Computed values

wolframite-type nickel molybdate, Se atom occupying a Ni lattice site, 1 of 4 replaced by r2SCAN+rVV10 (remark: not the ground state) -> theoretical widest gap near the Fermi level 0.946 eV, theoretical gap between filled and empty levels 0.083 eV [experiment: undoped NiMoO4 (P2/c): band gap = 1.7 eV (polycrystal, 295 K, optical reflectance edge)]
GaAl3PAs3 (Amm2), Pb atom occupying an Al lattice site (next to 4 As), 1 of 18 replaced by HSE06 -> theoretical widest gap near the Fermi level 1.666 eV, theoretical gap between filled and empty levels 0.000 eV
Pb6Sn2S7Se (Pmmm), Cu substituting for Sn, 1 in 4 by N12 -> theoretical widest gap near the Fermi level 0.400 eV, theoretical gap between filled and empty levels 0.000 eV
Ga2AlPSb2 (I-4m2) by MS1 -> theoretical widest gap near the Fermi level 0.769 eV, theoretical gap between filled and empty levels 0.769 eV